First-principles data

[DFT (PBEsol)] MnSi2 (P6422): polycrystalline shear wave velocity = 4.471 km s⁻¹, Debye temperature from elastic constants = 657.6 K
[MACE-MPA-0 (machine-learned potential)] Au5Cr (Cmmm, #65): bulk modulus K = 132 GPa
[PET-MAD-S 1.6+D3(BJ) (machine-learned potential)] MgSe (R3m, #160), uniaxial [1-100] strain of -1.6% (remark: without LO-TO splitting): highest phonon wavenumber at q = 0 (without LO–TO splitting) = 326 cm^-1
[TM] TaMgN2 (I41/amd, #141): cell volume per atom = 10.1 A^3/atom
[r²SCAN+SOC] Mo3Ta3Ge2Si (P-62m, #189): E_f = -0.44 eV/atom
[PET-OMat-S (machine-learned potential)] InBSb2 (P-4m2, #115), uniaxial [100] strain of +1%: cell volume per atom = 26.5 A^3/atom
[r2SCAN meta-GGA] Ga3Sb3Te4Se2 (P-1, #2): unit-cell parameter a = 7.418 Å, lattice constant b = 7.421 Å, c-axis lattice parameter = 7.450 Å, density = 6.161 g cm⁻³, average nearest-neighbor distance = 2.944 Å, shortest Se–X distance (X in the first shell) = 2.858 Å
[r2SCAN meta-GGA] ZnCdMg2Se4 (P-4m2, #115), (110) in-plane biaxial strain of +2%, no out-of-plane cell relaxation: computed direct gap E_g,dir = 2.021 eV
[HSE06 hybrid DFT] B5PAs2Sb2 (Imm2, #44): unit-cell parameter a = 3.462 Å, lattice constant b = 3.463 Å, c-axis lattice parameter = 24.65 Å, density = 5.377 g cm⁻³, average nearest-neighbor distance = 2.095 Å
[MACE-MPA-0 (machine-learned potential)] Mo3V2Nb4 (P-3m1, #164): polycrystalline shear modulus in the Voigt-Reuss-Hill approximation = 50.21 GPa, modulus of elasticity (Hill average) = 139.8 GPa, single-crystal elastic constant C11 = 282.6 GPa, single-crystal elastic constant C12 = 171.3 GPa, single-crystal elastic constant C13 = 195.1 GPa, single-crystal elastic constant C33 = 259.4 GPa
[HSE06 hybrid DFT] Hg2Be2STe3 (Pmm2, #25), biaxial ε_∥ = -2%, (001) plane: longest Hg–neighbour distance in the first coordination sphere = 2.786 Å, lattice strain Δd/d_0 of the (001) planes = 2.042 %
[HSE06 hybrid DFT] Ba3Pt3AlZn2In3 (Cm): E_f = -0.68 eV/atom
[r2SCAN meta-GGA] PtPd3S4 (Fmmm, #69): E_f = -0.49 eV/atom
[HSE06 hybrid DFT] Ga5As4Sb (Imm2, #44), in the Al5As4Sb lattice: computed direct gap E_g,dir = 0.841 eV
[r2SCAN meta-GGA] WNi2 (Immm), +2% biaxial strain in the (001) plane: softest optical mode frequency at q = 0 (negative if unstable) = 127.0 cm^-1
[BLYP] MnRb2Cl4Br2 (I4/mmm, #139) (remark: without LO-TO splitting): highest phonon wavenumber at q = 0 (without LO–TO splitting) = 316 cm^-1
[HSE06 hybrid DFT] IrGaGe (F-43m), on the lattice of CoGaGe: computed band gap = 0.00 eV
[HSE06 hybrid DFT] corundum-type V2O3: highest spin moment of any atom = 1.674 Bohr magnetons; vs expt.: ordered moment 1.2 μB (for V)
[HSE06 hybrid DFT] high-pressure orthorhombic FeP4: unit-cell parameter a = 4.973 Å, lattice constant b = 10.17 Å, c-axis lattice parameter = 5.511 Å, density = 4.286 g cm⁻³, average nearest-neighbor distance = 2.169 Å; vs expt.: a = 5.005, b = 10.213, c = 5.53 Å (diffraction, on the paper's own axes), density 4.22 g/cm³ (orthorhombic high-pressure (p), 298 K, X-ray density)
[SevenNet-0 (machine-learned potential)] CuCaTeF (P4/nmm, #129), biaxial ε_∥ = +0.75%, (001) plane: total energy per atom referenced to zero strain = 0.532 meV per atom, average in-plane normal stress (+ tensile, − compressive) = 0.578 GPa
[N12] RbNaZnO2 (I4mm): computed direct gap E_g,dir = 1.780 eV
[HSE06 hybrid DFT] CrB-type NbB, biaxial ε_∥ = -0.8%, (001) plane: cell volume per atom = 11.1 A^3/atom; vs expt.: unstrained NbB (Cmcm): volume 11.39 Å³/atom (diffraction)
[vdW-DF-cx] Rb2KAu3Bi2 (R-3m), at 3 GPa: cell volume per atom = 29.0 A^3/atom
[r2SCAN meta-GGA] Al2BaS4 (I422, #97): E_f = -1.75 eV/atom